Calculated properties

1. TlAlK$_{2}$I$_{6}$ (#146): r2SCAN calculated band gap 2.29 eV
2. CaSr$_{2}$BaTe$_{4}$ (#65): HSE06 mass per unit volume 4.758 g/cm³, average nearest-neighbor distance 3.297 Å, lattice constant a 9.483 Å, b-axis length 13.40 Å, c 4.739 Å, mean separation ⟨d⟩ between barium and its 6 closest neighbors 3.465 Å
3. VGdO$_{4}$ (#125), uniaxial strain ∥ [110]: -1%: MACE-MPA-0+D3(BJ) (machine-learned potential) (remark: without LO-TO splitting) top zone-centre optical mode 785 cm^-1; vs measured: unstrained VGdO4 (I41/a): highest zone-centre phonon 830 cm⁻¹ (Raman)
4. Al$_{3}$Co$_{4}$Ge (#123), (001)-plane biaxial strain: -2%: PBEsol density of states within about 0.2 eV of the Fermi energy 0.508 states/eV per atom, spin polarization ratio near the Fermi energy 9.54 %, maximum atom-resolved spin moment 0.507 Bohr magnetons, strain energy 7.560 meV/atom, avg. in-plane stress (+ = tension) -5.400 GPa
5. GeSi$_{3}$ (#187): HSE06 calculated minimum direct energy gap 1.435 eV
6. V$_{2}$TaC$_{2}$ (#166): HSE06 density of states within about 0.2 eV of the Fermi energy 0.366 states/eV per atom
7. Pb$_{3}$HgS$_{2}$Te$_{2}$ (#8): r2SCAN (remark: doubtful: the gap is so narrow that the bands may be inverted) electron band mass 0.16 m_e
8. C$_{2}$H$_{3}$AgClN (#11), at 4.5 GPa: HSE06+D3(BJ) lowest ω$_{opt}$(Γ) (< 0 if imaginary) 37.01 cm^-1
9. CaClI (#12), uniaxial strain ∥ [001]: +1.5%: HSE06+D3 lattice constant a 14.53 Å, b-axis length 4.321 Å, c 7.534 Å, mass per unit volume 3.099 g/cm³, average nearest-neighbor distance 2.887 Å, shortest center-to-vertex distance in the Ca coordination polyhedron 2.756 Å
10. Al$_{7}$NAs$_{6}$ (#146): PET-OMat-S (machine-learned potential) lowest ω$_{opt}$(Γ) (< 0 if imaginary) 100.8 cm^-1
11. LiCa$_{2}$O$_{2}$Br (#166): r2SCAN+D4 lowest ω$_{opt}$(Γ) (< 0 if imaginary) 72.97 cm^-1, orientationally averaged electronic relative permittivity ε$_{r}$,∞ 3.157, orientationally averaged refractive index in the long-wavelength limit 1.777, birefringence (n$_{e}$ − n$_{o}$) -0.100
12. HgMg$_{2}$SSe$_{2}$ (#156): HSE06 electron band mass 0.15 m_e
13. W$_{2}$MoTa (#225): HSE06 (remark: doubtful) density of states within about 0.2 eV of the Fermi energy 0.292 states/eV per atom
14. Ti3C2 (P-3m1): PBEsol lowest ω$_{opt}$(Γ) (< 0 if imaginary) 176.0 cm^-1
15. Ru$_{3}$Ni (#12): MACE-MPA-0 (machine-learned potential) (remark: without LO-TO splitting) top zone-centre optical mode 171 cm^-1
16. AsGaS₄ (I4̄), under an applied pressure of 3 GPa: rev-vdW-DF2 average volume per atom 21.2 Å³/atom
17. Al$_{3}$GaIn$_{2}$Sb$_{6}$ (#115): M06-2X calculated band gap 3.17 eV
18. BaMgO2 (P4/nmm): PBEsol calculated band gap 2.65 eV
19. hexagonal Al$_{4}$SiC$_{4}$, uniaxial strain ∥ [1-100]: +3%: HSE06 average transverse strain -0.576 %
20. NiGe$_{2}$ (#140): HSE06 calculated band gap 0.00 eV
21. ZrAuCu4 (F-43m), -1.6% biaxial strain in the (111) plane: r2SCAN lattice constant a 6.877 Å, mass per unit volume 11.08 g/cm³, average nearest-neighbor distance 2.550 Å, shortest center-to-vertex distance in the Cu coordination polyhedron 2.401 Å, maximum first-shell Cu–neighbour separation r$_{max}$ 2.463 Å, strain perpendicular to the (111) plane 1.321 %
22. Ti$_{2}$Si$_{3}$C$_{5}$ (#156): PET-MAD-S 1.6 (machine-learned potential) average volume per atom 11.4 Å³/atom
23. OsYNaH$_{6}$ (#216), at 8 GPa: HSE06 calculated band gap 4.25 eV
24. Al$_{3}$Co (#63): r2SCAN calculated band gap 0.00 eV
25. Cd$_{2}$STe (#115), uniaxial strain ∥ [100]: +3.6%: HSE06 calculated band gap 1.31 eV
26. ZnSrBaF$_{6}$ (#44): LDA electron band mass 0.53 m_e
27. AlTe (#166), (0001)-plane biaxial strain: -0.75%: r2SCANh calculated minimum direct energy gap 2.699 eV
28. Y$_{4}$La (#87): PBEsol resistivity ρ at 300 K 81.3 μΩ cm
29. Rh$_{2}$NiScB$_{2}$ (#66): r2SCAN density of states within about 0.4 eV of the Fermi energy 0.374 states/eV per atom, highest Gamma-point phonon wavenumber of the calculated cell 762.5 cm^-1
30. MgSn2Bi2 (Cmc21): vdW-DF3-opt2 density of states within about 0.2 eV of the Fermi energy 0.384 states/eV per atom
31. HgCa$_{2}$F$_{6}$ (#71), +2.4% biaxial strain parallel to (001), zero out-of-plane strain: HSE06 calculated band gap 5.01 eV
32. Zr$_{2}$LaKO$_{6}$ (#123): HSE06 ΔE$_{f}$ -3.38 eV per atom